First-principles data

- ordered GeS<sub>0.25</sub>Se<sub>0.75</sub> (space group Cmc2<sub>1</sub>): DFT-HSE06 computed band gap 1.27 eV; vs measured: GeS0.25Se0.75 (alloy, Pnma): band gap = 1.27 eV (nanostructure, diffuse reflectance)
- RuCoNi3Ag3 (space group P1): DFT-HSE06 computed band gap 0.00 eV
- Na<sub>2</sub>SrO<sub>2</sub> (space group P-3m1): DFT-HSE06 computed band gap 4.26 eV
- Sr<sub>2</sub>SbBr (001) (space group I4<sub>1</sub>/amd), 10.0 Å film: DFT-PBEsol computed band gap 0.97 eV
- Pt<sub>3</sub>PdSe<sub>8</sub> (space group R-3m): r2SCAN+D3(BJ) computed band gap 0.00 eV
- FePt<sub>2</sub>Ga (100) (space group I4/mmm), 7.8 Å film: DFT (LDA) computed band gap 0.00 eV
- Y<sub>5</sub>CuIn<sub>4</sub> (space group P4/mmm): WC computed band gap 0.00 eV
- Co<sub>2</sub>AuAgSn<sub>4</sub> (space group C2/m): DFT-r2SCAN computed band gap 0.00 eV
- Mn<sub>3</sub>Pt (311) (space group Pm-3m), 4.3 Å film: DFT-HSE06 computed band gap 0.00 eV; vs measured: bulk Mn3Pt (cubic L1_2, Pm-3m): band gap = 0 eV (metallic, no gap)
- W2SO5 (space group P4mm): DFT-HSE06 computed band gap 1.64 eV
- ScHfRhZn (110) (space group P4mm), 4.6 Å film: DFT-HSE06 computed band gap 0.00 eV
- Zr<sub>3</sub>RhNi<sub>2</sub>Ga<sub>3</sub> (space group P-62m): DFT-HSE06 computed band gap 0.00 eV
- LuSeO<sub>3</sub>F (space group P2<sub>1</sub>/m): DFT-r2SCAN computed band gap 4.35 eV
- hexagonal beryllium nitride (10-10), 7.4 Å film: N12-SX computed band gap 3.96 eV; vs measured: Be3N2 (Ia-3): band gap = 3.8 eV (film, ellipsometry)
- YNi<sub>4</sub>SnAl<sub>2</sub> (space group C2/m): DFT-HSE06 computed band gap 0.00 eV
- MoReS<sub>4</sub> (space group Pm), atomically thin sheet, 1 layer: r2SCAN+D3(BJ)-ATM computed band gap 0.46 eV